DFT results

K3Cd2F7 (space group I4/mmm), on the lattice of K3Zn2F7 by PBEsol → calculated minimum direct band gap 4.974 eV
HgS (space group Pnma) by HSE06+D3 → calculated minimum direct band gap 3.160 eV, m_h* (harmonic average over directions) 0.782 mₑ [expt.: HgS (P3121): band gap 2.0 eV (red form)]
Sr2Sn2SeS3 (space group I4/mmm) by r2SCAN (remark: doubtful: the gap is so narrow that the bands may be crossed or inverted) → calculated minimum direct band gap 0.125 eV
C10H10F6BrN2P (space group C2/m) by DSH+SOC → calculated minimum direct band gap 7.588 eV
Ba2TlPCl2 (space group P-6m2), +1.5% biaxial strain in the (0001) plane by GW (G0W0@PBE) → calculated minimum direct band gap 1.363 eV
ZnS (space group P3m1), -2% (10-10) biaxial strain by HSE06 → calculated minimum direct band gap 3.453 eV [expt.: unstrained ZnS (zincblende, F-43m): band gap 3.85 eV (19 K, measured value quoted from literature)]
SrB2F8 (space group P-3m1) by HSE06 → calculated minimum direct band gap 10.39 eV
Sn2HfS4Se2 (space group C2/m), keeping the Sn2PtS4Se2 lattice by HSE06+D3(BJ) → calculated minimum direct band gap 1.057 eV
Be2Cd3Se2Te3 (space group R3m) by HSEsol → calculated minimum direct band gap 1.315 eV
Zr3Pt2NiSi3 (space group Imm2) by r2SCAN → calculated minimum direct band gap 1.142 eV
Ag2HgSiS4 (space group Pmn21), (001) in-plane biaxial strain of -4.5%, no out-of-plane cell relaxation by PBE0 → calculated minimum direct band gap 2.579 eV, median photon energy of the optical transitions 7.572 eV
Li3GaH6 (space group C2/m) by vdW-DF2 → calculated minimum direct band gap 2.994 eV
Y3ScO6 (space group R-3) by DD-r2SCANH → calculated minimum direct band gap 7.178 eV
Cu2CdSiO2Te2 (space group C2) by PBEsol → calculated minimum direct band gap 0.631 eV
CuC2N3 (space group Cmcm), uniaxially strained by +2% along [001] by HSE06+D3 → calculated minimum direct band gap 4.021 eV
Y4Ti3O12 (space group R-3) by DD-RSH-CAM → calculated minimum direct band gap 5.456 eV
Li2BaSnO4 (space group I-42m) by HSE06 → calculated minimum direct band gap 4.418 eV, m_h* (harmonic average over directions) 1.611 mₑ
Sb2Se2Te (space group R-3m) by DD-RSH-CAM+SOC → calculated minimum direct band gap 0.524 eV
PdSeBr (space group C2/m), keeping the PdSBr lattice by r2SCAN+rVV10 → calculated minimum direct band gap 1.106 eV
C28H20N2O2S2 (space group P21/c), 1.5 GPa by DD-r2SCANH → calculated minimum direct band gap 2.626 eV
LiBaYICl5 (space group P1) by SCAN → calculated minimum direct band gap 4.671 eV
Pb2ZrTiN4 (space group P4mm), on the lattice of Ba2ZrTiN4 by M05-2X → calculated minimum direct band gap 3.453 eV
MgY2HfO6 (space group R-3) by r2SCAN → calculated minimum direct band gap 5.152 eV
CdSnCl6 (space group R-3) by r2SCAN → calculated minimum direct band gap 2.538 eV
Zr4N2O5 (space group I4cm) by PBEsol → calculated minimum direct band gap 2.451 eV
MnPtO3 (space group R-3) by MS-PBEl → calculated minimum direct band gap 1.355 eV
SrInGaO4 (space group Imma) by evGW0@r2SCAN → calculated minimum direct band gap 3.630 eV
Cu2ZnSiSe4 (space group Pmn21), +2% biaxial strain in the (010) plane, other dimensions held by PBEsol → calculated minimum direct band gap 0.316 eV [expt.: unstrained Cu2ZnSiSe4 (wurtz-stannite, Pmn21): smallest direct gap 2.35 eV (300 K)]
K2ZrF4Br2 (space group I4/mmm) by LDA → calculated minimum direct band gap 4.531 eV
tetragonal CHN, 1 GPa by M05-2X → calculated minimum direct band gap 11.76 eV
GeC (space group P3m1), 2 GPa by GW (G0W0@r2SCAN) → calculated minimum direct band gap 4.212 eV
In7P6Sb (space group Cm) by r2SCAN → calculated minimum direct band gap 0.464 eV